| compound | space group | case | functional | result | experimental value |
|---|---|---|---|---|---|
| NiFe | P4mm | started as Cmm2 | EAM (force field) | volume per atom 10.6 Å³/atom | NiFe (P4/mmm): volume = 11.49 Å³/atom (diffraction) |
| barium zirconium lead oxide Ba2ZrPbO6 | No. 225 | - | GGA-PBE | effective mass of electrons 0.38 m0 | - |